{"compound": "trigonal HgAs2O6", "space_group": "P-31m", "method": "PBEsol", "average volume per atom [Å³/atom]": 12, "measured": "volume 11.28 Å³/atom (293 K, diffraction)"}
{"compound": "ZrRuC", "space_group": "P-62m", "method": "BLYP", "elastic stiffness coefficient c33 [GPa]": 356.5, "elastic stiffness coefficient c44 [GPa]": 108.0}
{"compound": "rhombohedral TiNbSi2", "space_group": "R-3m", "method": "r2SCAN", "DOS within ~0.2 eV of EF [states/eV per atom]": 0.565, "average band velocity magnitude at EF [10⁵ m/s]": 3.842}
{"compound": "open-framework Si (Si24)", "system": "-1.5% equibiaxial strain in (001)", "method": "PET-OMat-S (machine-learned potential)", "minimum optical phonon frequency ω_min at the Γ point (imaginary modes negative) [1/cm]": 56.32}
{"compound": "trigonal ZrRe2O8", "space_group": "P-3m1", "method": "PBE+D3(BJ)", "DOS within ~0.4 eV of EF [states/eV per atom]": 0.415}
{"compound": "In2GaAlSe6", "space_group": "Cm", "method": "MACE-MPA-0 (machine-learned potential)", "bulk modulus B0 [GPa]": 15}
{"compound": "CdZn3S3Se", "space_group": "R3m", "system": "-1.5% uniaxial strain along [0001]", "method": "PET-OMat-S (machine-learned potential)", "average volume per atom [Å³/atom]": 22}
{"compound": "NiF2", "system": "atomically thin sheet", "method": "TPSS", "maximum site-projected spin moment [μ_B]": 1.702}
{"compound": "hexagonal Li8GeO6", "space_group": "P63cm", "system": "+1% [1-100] uniaxial strain", "method": "rigid-ion Morse (force field)", "total energy per atom referenced to zero strain [meV/atom]": 0.299, "stress along the uniaxial loading direction (positive for tension) [GPa]": 0.971}
{"compound": "trigonal Ti3V3C4Si2", "space_group": "P3m1", "method": "PBEsol", "DOS within ~0.4 eV of EF [states/eV per atom]": 0.455}
{"compound": "alpha-LiAlO2", "space_group": "R-3m", "system": "+0.5% biaxial strain in the (0001) plane", "method": "PBEsol", "total energy per atom referenced to zero strain [meV/atom]": 0.490, "average in-plane stress (σxx + σyy)/2 (tensile > 0) [GPa]": 2.424}
{"compound": "rhombohedral PtFe", "space_group": "R-3m", "method": "PBEsol", "DOS within ~0.2 eV of EF [states/eV per atom]": 0.753, "average band velocity magnitude at EF [10⁵ m/s]": 4.455, "near-EF spin polarization [%]": -49.77, "maximum site-projected spin moment [μ_B]": 2.831, "measured": "PtFe (CuAuI type, P4/mmm): ordered moment 2.8 μB (for Fe, 300 K, atomically ordered)"}
{"compound": "cubic PbTiO3", "space_group": "Pm-3m", "method": "GW (G₀W₀@PBE)", "theoretical bandgap [eV]": 3.0}
{"compound": "L12 ScAl3", "method": "r2SCAN+SOC", "bulk modulus B0 [GPa]": 94, "measured": "bulk modulus 91.5 GPa (L12 ordered cubic, 298 K)"}
{"compound": "cubic Cs4SnS4", "space_group": "P-43m", "system": "+1.2% equibiaxial strain in (001)", "method": "HSE06@PBE", "theoretical smallest valence-to-conduction band gap at the same k-point [eV]": 3.432}
{"compound": "GaS", "system": "atomically thin sheet", "method": "PBE", "electron affinity [eV]": 3.9}